{"formula": "AuAg", "sg": "Imma", "xc": "DFT-r2SCAN", "density of states within about 0.4 eV of the Fermi level [states/eV per atom]": 0.290}
{"formula": "L12 TaRh₃", "xc": "DFT-r2SCAN", "density of states within about 0.2 eV of the Fermi level [states/eV per atom]": 0.492, "mean Fermi velocity [10⁵ m/s]": 5.554}
{"formula": "Pb₃CdSe₄", "sg": "C2/m", "case": "-1.5% isotropic strain within the (100) plane", "xc": "GFN1-xTB (tight binding)", "energy relative to the unstrained cell [meV/atom]": 2.763, "mean in-plane stress, positive in tension [GPa]": -1.173}
{"formula": "SiGe₃C₄", "sg": "P4̄3m", "case": "+1.5% isotropic strain within the (111) plane", "xc": "HSE06@PBE", "calculated band gap [eV]": 2.4}
{"formula": "RbHg₄As₃", "sg": "P4/mmm", "xc": "DFT-PBEsol", "density of states within about 0.2 eV of the Fermi level [states/eV per atom]": 0.296}
{"formula": "In3Ga5Se6S2", "sg": "P3m1", "xc": "rev-vdW-DF2", "volume [Å³/atom]": 26}
{"formula": "rock salt niobium monocarbide", "case": "-1.5% isotropic strain within the (111) plane", "xc": "DFT-PBEsol", "lowest optical phonon at the zone centre (negative if imaginary) [cm⁻¹]": 559.5}
{"formula": "RbCu₄Te₃", "sg": "P4/mmm", "case": "+3% isotropic strain within the (001) plane", "xc": "DFT-r2SCAN", "density of states within about 0.2 eV of the Fermi level [states/eV per atom]": 0.361, "energy relative to the unstrained cell [meV/atom]": 3.496, "mean in-plane stress, positive in tension [GPa]": 0.683}
{"formula": "tin(IV) sulfide (SnS₂)", "sg": "Fd3̄m", "xc": "DFT-PBE", "remark": "doubtful", "hole mass (harmonic mean over directions) [m_e]": 1.038}
{"formula": "LAO (LaAlO₃)", "sg": "P3m1", "case": "cell parameters taken from GdAlO₃", "lab value": "unstrained LaAlO3 (perovskite, R-3c): band gap = 5.6 eV", "xc": "PBE+D3(BJ)", "calculated smallest direct gap [eV]": 3.323}
{"formula": "fcc cobalt", "lab value": "saturation moment per atom = 1.7 μB (fcc, approximate value)", "xc": "optB86b-vdW", "net moment [μB/atom]": 1.6}
{"formula": "GaAlN2", "sg": "P3m1", "case": "P3m1 order with 33% unlike pairs", "xc": "WC", "remark": "doubtful: it includes the strain energy of another functional's geometry", "energy of formation [eV/atom]": -1.0}
{"formula": "Pb₂SSe", "case": "nanosheet, uniaxial strain of +4% parallel to the shortest primitive vector", "xc": "DFT-PBEsol", "remark": "doubtful", "ionization energy [eV]": 4.4}
{"formula": "Ruddlesden–Popper Sr₂FeO₃F", "case": "+0.5% isotropic strain within the (001) plane", "lab value": "unstrained Sr2FeO3F (P4/nmm): volume = 14.05 Å³/atom (293 K, diffraction)", "xc": "DFT-PBE", "volume [Å³/atom]": 14}
{"formula": "HPTe₃", "sg": "R3̄", "xc": "vdW-DF-cx", "density of states within about 0.2 eV of the Fermi level [states/eV per atom]": 0.482}
{"formula": "CrZn₃As₂Cl₂", "sg": "Cmm2", "case": "under +2.25% shear between [010] and [001]", "xc": "PW91", "density of states within about 0.2 eV of the Fermi level [states/eV per atom]": 0.227, "spin polarisation near the Fermi level [%]": 95.82, "largest spin moment on one atom [μB]": 3.695}